We ran DFT-r2SCAN on ScNaFr2Br2Cl4 (I4/mmm) (lattice fixed to that of Fr2AgScBr2Cl4) and found that its static dielectric constant is 7.3.
When MgCdZn2Se2S2 (C2) is calculated with CAM-B3LYP, the calculated energy gap is 5.32 eV.
We ran DSH on YCdKF6 (P312) and found that its calculated energy gap is 11.48 eV.
We ran DFT-r2SCAN on cubic TaKO3 (+1.5% (110) biaxial strain, out-of-plane dimension fixed) and found that its strain energy per atom is 8.172 meV per atom and its direction-averaged in-plane stress σip (positive for tension) is 7.021 GPa.
We ran HISS on La5Te (P4/mmm) (lattice fixed to that of Y5Te) and found that its calculated energy gap is 0.00 eV.
Measurements on unstrained Bi (R-3m) find a volume of 35.39 Å³/atom (diffraction). We ran DFT (LDA) on Bi-I (uniaxial strain ∥ [1-100]: -1.5%) and found that its mean atomic volume is 33.6 Å3/atom.
When CaS3 (P-42_1m) is calculated with PET-OMAD-S (machine-learned potential), the elastic stiffness coefficient c44 is 22.25 GPa, the largest normal-mode wavenumber at the simulation cell's Brillouin-zone center is 458.3 cm⁻¹, the VRH Poisson's ratio is 0.278, the polycrystalline longitudinal elastic wave velocity vl is 5.469 km s⁻¹, the transverse elastic wave velocity in the polycrystal is 3.031 km s⁻¹ and the Debye temperature from elastic constants is 374.6 K.
We ran DFT-r2SCAN on CaBiSe3 (C2/m) (on the lattice of BaBiSe3) and found that its lowest optical phonon frequency at Γ (imaginary shown as negative) is -47.80 cm⁻¹.
We ran DFT-r2SCAN on AlGa2Zr (P4/mmm) and found that its ρ(300 K) is 14.3 μΩ-cm.
When WTa2SiC4 (P3m1) is calculated with SCAN (remark: doubtful: it includes the strain energy of another functional's geometry), the enthalpy of formation is 0.16 eV/atom.
When LiC2HO2 (P-1) (uniaxial strain ∥ [100]: +3%) is calculated with DFT-PBEsol, the lowest optical phonon frequency at Γ (imaginary shown as negative) is 102.5 cm⁻¹, the one-third of the trace of the high-frequency dielectric tensor is 2.752 and the n_avg (long-wavelength limit, mean over directions) is 1.659.
When PbZnSr2Te4 (P2/m) is calculated with DFT-r2SCAN, the harmonic average of the effective mass of holes over crystal directions is 0.788 mₑ.
When BaCu2 (P6/mmm) (on the lattice of BaAu2) is calculated with DFT-HSE06, the lowest optical phonon frequency at Γ (imaginary shown as negative) is 60.41 cm⁻¹.
We ran DFT-HSE06 on B3P2Sb (Imm2) (uniaxial strain ∥ [100]: +1.2%) and found that its calculated energy gap is 1.22 eV.
Experiment gives unstrained MgO (Fm-3m) a volume of 9.34 Å³/atom (300 K, diffraction). We ran LAK on periclase (MgO) (uniaxial strain ∥ [001]: +1%) and found that its mean atomic volume is 9.3 Å3/atom.
We ran DFT-PBEsol on ZnCuAgSiSe4 (I-4) and found that its polycrystalline shear modulus in the Voigt-Reuss-Hill approximation is 23.60 GPa, its Hill-averaged Young's modulus is 63.40 GPa, its elastic stiffness coefficient c11 is 88.02 GPa, its elastic stiffness coefficient c12 is 55.48 GPa and its elastic stiffness coefficient c13 is 57.99 GPa.